[GGA-PBEsol] CoRb5TeO2 in P4/mmm, Cs at the Rb position (10-fold site), 1 in 20: calculated electronic gap between occupied and empty levels = 0.482 eV
[HSE06+D3] ordered PtSe0.25S1.75 in Pm: formation energy referenced to the R-3m phases of PtS2 and PtSe2 = 3.946 meV/atom
[r²SCAN] intermetallic Hf2CuGa in Fm-3m: ΔHf = -0.30 eV per atom
[r²SCAN] K3F2Br(100) surface in Immm, 10.7 Å film: surface energy = 0.32 J/m^2
[r²SCAN] radium cadmium phosphide RaCd2P2 in I4/mmm, neutral Cd monovacancy, 25-atom cell, from the pure elements: formation enthalpy = 1.65 eV
[revTPSS] Be17Ta2 in R-3m, neutral Ta vacancy, 38-atom cell: mean density of states in a window of roughly ±0.4 eV centred on EF = 0.181 states/eV per atom
[DFT-LDA] intermetallic Hf2MoPd in Fm-3m (remark: doubtful: it includes the strain energy of another functional's geometry): ΔHf = -0.43 eV per atom
[GGA-PBEsol] VAl5, (10-10) film, about 13 Å thick ({11-20} on the underlying hexagonal axes), with Ga for the outermost Al: calculated bandgap energy = 0.00 eV
[BEEF-vdW] potassium iridium oxide K2IrO4 in C2/m: net magnetic moment μ = 0.14 μB/atom
[r²SCAN] intermetallic SrPt2Cd4 in P4_2/mnm: a = 8.266 Å, unit-cell edge length c = 4.484 Å [expt.: a = 8.235, c = 4.482 Å (293 K, diffraction)]
[r²SCAN] NiC4N2H8O4 in C2/m, 2D sheet, 1 layer (remark: doubtful): direction-averaged hole mass mh (harmonic mean) = 1.107 m_e
[GGA-PBEsol] CdPb2SeTe2(110) surface in C2/m, 8.3 Å film: ionization potential (IP) = 4.73 eV
[GGA-PBEsol] intermetallic Y3PdIn5 in P-62m: cell volume per atom = 23.3 A^3/atom
[GGA-PBEsol] intermetallic In6Sn in R-3: bulk modulus B0 = 45 GPa
[GGA-PBEsol] InScGe2O7 in C2, Ca at the Sc position, 1 in 4: calculated largest spacing between adjacent energy levels near the Fermi level = 2.811 eV, calculated electronic gap between occupied and empty levels = 0.000 eV
[vdW-DF2] wurtzite-derived MoZn3N4, O at the N position (site 2 of 3), 1 in 16: net magnetic moment of the simulation cell (spin only) = 0.919 μ_B, max. atomic spin moment ms = 0.309 μ_B
[HSE] Au2Cu in I4/mmm, (001) surface, 17.2 Å film: calculated bandgap energy = 0.00 eV
[PBEsol+DMFT] NiSbTe(001) surface in P2_13, 6.3 Å film: highest long-lived on-site d-electron moment in the paramagnetic (PM) phase = 0.176 μ_B, largest equal-time local magnetic moment of any d shell = 0.993 μ_B, m*/m_band = 1.249
[r²SCAN] intermetallic Ag3In in I4/mmm, Ga at the In position, 12.5% Ga (remark: doubtful: the k-mesh, or the interpolation on it, may be too coarse): mean density of states in a window of roughly ±0.4 eV centred on EF = 0.280 states/eV per atom
[HSEsol] intermetallic Y3Cu9Al2 in C2/m, neutral Y monovacancy (18-fold site), 28-atom cell: mean density of states in a window of roughly ±0.4 eV centred on EF = 0.419 states/eV per atom
[OFR2] Ta6C3N in R3, B substituting for C (site 3 of 3), 1 in 12 (remark: doubtful: it includes the strain energy of another functional's geometry): energy of substitution = 0.46 eV
[HSE] ordered Sn0.2Ge0.8Se0.3S0.3Te0.4 in Amm2 (remark: doubtful: it includes the strain energy of another functional's geometry): formation energy referenced to the I4mm phases of SnGe4Se3Te2 and SnGe4S3Te2 = 3.592 meV/atom
[rVV10] niobium molybdenum selenide Nb2MoSe6 in C2/m, 2D sheet, 2 layers: mean density of states in a window of roughly ±0.2 eV centred on EF = 0.332 states/eV per atom
[BEEF-vdW] MgCo3O6 in C2/m: mean density of states in a window of roughly ±0.4 eV centred on EF = 0.723 states/eV per atom, spin polarization P close to the Fermi level = -38.90 %, max. atomic spin moment ms = 0.274 μ_B